PtTi3GeSi3 in Pm / PET-OMat-S (machine-learned potential) (remark: without LO-TO splitting) / highest Γ-point phonon frequency 374 1/cm
B2 CoGa, +3% biaxial strain in the (110) plane, other dimensions held / SevenNet-0 (machine-learned potential) (remark: without LO-TO splitting) / highest Γ-point phonon frequency 174 1/cm
WSiAs in P4/nmm / DFT-PBE (remark: without LO-TO splitting) / highest Γ-point phonon frequency 433 1/cm
RuAl2 in I4/mmm, -0.5% biaxial strain in the (001) plane / optB88-vdW (remark: without LO-TO splitting) / highest Γ-point phonon frequency 442 1/cm
YLaSi2O7 in C2 / MACE-MPA-0 (machine-learned potential) (remark: without LO-TO splitting) / highest Γ-point phonon frequency 982 1/cm
ZnSnN2 in R-3m, on the lattice of ZnGeN2 / DFT-PBE (remark: without LO-TO splitting) / highest Γ-point phonon frequency 656 1/cm
IrPdGeSi in Pmn21 / PET-OMat-S (machine-learned potential) (remark: without LO-TO splitting) / highest Γ-point phonon frequency 377 1/cm
B2 ScAl / DFT-PBEsol (remark: without LO-TO splitting) / highest Γ-point phonon frequency 290 1/cm
Ba3P in P63/mcm, at 2 GPa / MACE-MPA-0 (machine-learned potential) (remark: without LO-TO splitting) / highest Γ-point phonon frequency 249 1/cm
AuGaTe2 in C2/m / MACE-MPA-0 (machine-learned potential) (remark: without LO-TO splitting) / highest Γ-point phonon frequency 116 1/cm
molybdenum disulphide (MoS2), freestanding sheet / non-SCC DFTB+LJ (tight binding) (remark: without LO-TO splitting) / highest Γ-point phonon frequency 727 1/cm
Si3H in P-3m1, +1% biaxial strain in the (0001) plane / rev-vdW-DF2 (remark: without LO-TO splitting) / highest Γ-point phonon frequency 2110 1/cm
zinc-blende indium(III) antimonide / PET-MAD-S 1.6 (machine-learned potential) (remark: without LO-TO splitting) / highest Γ-point phonon frequency 175 1/cm [experimental value: highest zone-centre phonon = 179.5 cm⁻¹ (300 K, THz-TDS and far-FTIR reflectivity)]
ordered KBr0.5I0.5 in P4/mmm / DFT-PBE (remark: without LO-TO splitting) / highest Γ-point phonon frequency 132 1/cm
L10 CuNi in P4/mmm, +3% uniaxial strain along [100], other dimensions held / MEAM (force field) (remark: without LO-TO splitting) / highest Γ-point phonon frequency 260 1/cm
PbTaSbO6 in F-43m / DFT-PBEsol (remark: without LO-TO splitting) / highest Γ-point phonon frequency 916 1/cm
rock-salt zirconium mononitride, +1.5% uniaxial strain along [001] / optB88-vdW (remark: without LO-TO splitting) / highest Γ-point phonon frequency 482 1/cm
ScCd in Pm-3m, on the lattice of AuCd / PET-OMat-S (machine-learned potential) (remark: without LO-TO splitting) / highest Γ-point phonon frequency 210 1/cm
rhombohedral graphite (carbon) in R-3m, +2% biaxial strain in the (0001) plane, other dimensions held / rev-vdW-DF2 (remark: without LO-TO splitting) / highest Γ-point phonon frequency 1439 1/cm [experimental value: unstrained C (diamond, Fd-3m): highest zone-centre phonon = 1332 cm⁻¹ (single crystal, T2g, Raman)]
Er2CH2 in I-4m2 / PET-OMat-S (machine-learned potential) (remark: without LO-TO splitting) / highest Γ-point phonon frequency 1489 1/cm
SnSi5 in P3m1, +1% biaxial strain in the (0001) plane / PET-MAD-S 1.6 (machine-learned potential) (remark: without LO-TO splitting) / highest Γ-point phonon frequency 492 1/cm
cubic aluminium fluoride, +1.5% uniaxial strain along [001] / DFT-PBEsol (remark: without LO-TO splitting) / highest Γ-point phonon frequency 665 1/cm
Hf4S4SeTe3 in R3m / PET-MAD-S 1.6 (machine-learned potential) (remark: without LO-TO splitting) / highest Γ-point phonon frequency 320 1/cm
ordered Mn3Ge0.5Si0.5 in P4/mmm / PET-OMat-S (machine-learned potential) (remark: not the ground state; without LO-TO splitting) / highest Γ-point phonon frequency 345 1/cm
LiNbO3-type lithium tantalate, +2.4% biaxial strain in the (0001) plane, other dimensions held / DFT-PBE (remark: without LO-TO splitting) / highest Γ-point phonon frequency 872 1/cm
ceria (CeO2) in Fm-3m, +1% biaxial strain in the (111) plane / DFT-PBEsol (remark: without LO-TO splitting) / highest Γ-point phonon frequency 430 1/cm [experimental value: unstrained CeO2 (cubic fluorite, Fm-3m): highest zone-centre phonon = 462 cm⁻¹ (powder, Raman spectroscopy)]
Hf3Co3GeSi2 in P-62m / SevenNet-0 (machine-learned potential) (remark: without LO-TO splitting) / highest Γ-point phonon frequency 325 1/cm
cubic cesium lead trifluoride, +1.5% biaxial strain in the (001) plane, other dimensions held / PBE+D3 (remark: doubtful; without LO-TO splitting) / highest Γ-point phonon frequency 171 1/cm
B5N2P3 in Imm2 / PET-OMAD-S (machine-learned potential) (remark: without LO-TO splitting) / highest Γ-point phonon frequency 963 1/cm
cubic strontium fluoride / DFT-PBEsol (remark: without LO-TO splitting) / highest Γ-point phonon frequency 284 1/cm [experimental value: highest zone-centre phonon = 383 cm⁻¹ (fluorite, 300 K)]
TlAlPAs in R3m / DFT-PBEsol (remark: without LO-TO splitting) / highest Γ-point phonon frequency 408 1/cm
Na2Al2SSe3 in P3m1 / PET-OMAD-S+D3(BJ) (machine-learned potential) (remark: without LO-TO splitting) / highest Γ-point phonon frequency 616 1/cm